Simulation summary

With r2SCAN0, we obtain for CsVO$_{3}$ (cesium metavanadate) (#57) a calculated smallest direct gap of 5.97 eV.
Calculations on RbAg2SbS4 (P3221) with DFT (PBE) yield a ΔH$_{f}$ of -0.39 eV atom⁻¹.
With r2SCAN0, we obtain for Ba6BiB3S12 (P21/c) a calculated smallest direct gap of 4.43 eV.
Calculations on Sn$_{2}$Na$_{3}$ClF$_{6}$ (#167) with r2SCAN, corrected for spin-orbit coupling yield a ΔH$_{f}$ of -2.57 eV atom⁻¹.
Calculations on Dy3Ga5O12 (Ia-3d) with r2SCAN0 yield a ΔH$_{f}$ of -2.90 eV atom⁻¹.
Calculations on La$_{2}$O$_{2}$(SO$_{4}$) (lanthanum oxysulfate) (#15) with revPBE+D3 yield a lattice constant a of 14.378 angstrom, a cell length b of 4.294 angstrom, a c-axis length of 8.401 angstrom and a β of 107.14 °. Experiment gives it a = 14.349, b = 4.285, c = 8.386 Å (powder, neutron and X-ray diffraction, on the paper's own axes).
Calculations on tetragonal rutile tin dioxide (on the r2SCAN structure) with G₀W₀@r2SCAN yield a calculated bandgap energy of 3.31 eV. Measurements on it find a band gap of 3.6 eV (n-type).
Calculations on BiPS4 (Ibca) with DFT (PBE) yield a lattice constant a of 11.351 angstrom, a cell length b of 10.798 angstrom and a c-axis length of 19.923 angstrom. In experiments on it, a = 10.601, b = 11.112, c = 19.661 Å (diffraction, on the paper's own axes).
With r2SCAN-L, we obtain for rock-salt SrSe (Fm-3m) (remark: without LO-TO splitting) a maximum zone-center phonon frequency (no LO-TO splitting) of 136 cm-1. Experiment gives SrSe (Fm-3m) a zone-centre TO phonon of 141 cm⁻¹.
Calculations on cubic La2O3 (Ia-3) with PBE0 yield a cell volume per atom of 18.3 Å³ per atom. Measurements on La2O3 (Ia-3) find a volume of 18.62 Å³/atom (diffraction).
Calculations on Cd2SnO4 (Pbam) with vdW-DF-cx yield a cell volume per atom of 12.7 Å³ per atom. Experiment gives Cd2SnO4 (Pbam) a volume of 12.51 Å³/atom (diffraction).
With r2SCAN meta-GGA, we obtain for orthorhombic zinc silicon nitride (#33) a calculated smallest direct gap of 4.15 eV.
With DFT (PBEsol), we obtain for Heusler FeCo$_{2}$Si a total magnetic moment per atom of 1.32 μ_B/atom. As measured, FeCo2Si (Fm-3m) has a saturation moment per atom of 1.5 μB (Heusler L2_1, low temperature magnetometry).
Calculations on FeB-type thorium monosilicide with DFT (PBEsol) yield a lattice constant a of 7.908 angstrom, a cell length b of 4.085 angstrom and a c-axis length of 5.838 angstrom. Measurements on ThSi (Pnma) find a = 7.88, b = 4.15, c = 5.89 Å (diffraction, on the paper's own axes).
Calculations on C15 LaRh2 (Fd-3m) with MACE-MPA-0 (a learned potential that was trained on PBE), at its own relaxed structure and not DFT's yield a cell volume per atom of 19.2 Å³ per atom. Experimentally, LaRh2 (Fd-3m) has a volume of 18.63 Å³/atom (diffraction).
Calculations on orthorhombic holmium cobaltite with B3LYP yield a ΔH$_{f}$ of -2.66 eV atom⁻¹.